{"compound": "SrCd2In2", "space_group": "I4/mmm", "method": "DFT-r2SCAN", "calculated bandgap [eV]": 0.00}
{"compound": "SnNbS2", "space_group": "P6_3/mmc", "observed": "volume = 20.78 Å³/atom (diffraction)", "method": "DFT-PBE", "volume [Å3/atom]": 21.4}
{"compound": "Ba12Cr10B2O31", "space_group": "C2", "method": "r2SCAN+U", "volumetric mass density [g cm⁻³]": 5.67}
{"compound": "cubic spinel cadmium chromite", "system": "double counting: following, kelvin: 600", "method": "PBEsol+DMFT at 600 K, paramagnetic", "PM-phase electronic gap within DMFT [eV]": 2.9, "maximum single-axis long-lived local moment of the paramagnetic phase from DMFT [Bohr magnetons]": 2.9, "largest equal-time local moment ⟨m_z²⟩^(1/2) from dynamical mean-field theory (DMFT) [Bohr magnetons]": 3.07}
{"compound": "Rb2Bi2(SeO3)3F2", "space_group": "Cm", "method": "DFT-r2SCAN", "net magnetic moment μ [μB per atom]": 0.00}
{"compound": "Ti2RuZn", "space_group": "Fm-3m", "method": "DFT-r2SCAN", "volume [Å3/atom]": 14.9}
{"compound": "Ca2TiReO6", "space_group": "P2_1/c", "system": "element: Re", "method": "PBEsol+U+V (U and V by linear response)", "highest PBEsol+U+V on-site magnetic moment [Bohr magnetons]": 1.36}
{"compound": "Gd2Y3P4", "space_group": "R-3m", "method": "r2SCAN+rVV10", "volume [Å3/atom]": 24.9}
{"compound": "NaV2HS2", "space_group": "P4/mmm", "method": "r2SCAN+rVV10", "volume [Å3/atom]": 15.8}
{"compound": "Co5H", "space_group": "P-3m1", "method": "DFT-r2SCAN", "volume [Å3/atom]": 9.3}
{"compound": "Ba2ClF3", "space_group": "P4/nmm", "method": "DFT-HSE06", "calculated minimum direct band gap [eV]": 7.14}
{"compound": "rruffite (Ca2Cu(AsO4)2·2H2O)", "method": "DFT-HSE06", "calculated minimum direct band gap [eV]": 4.57}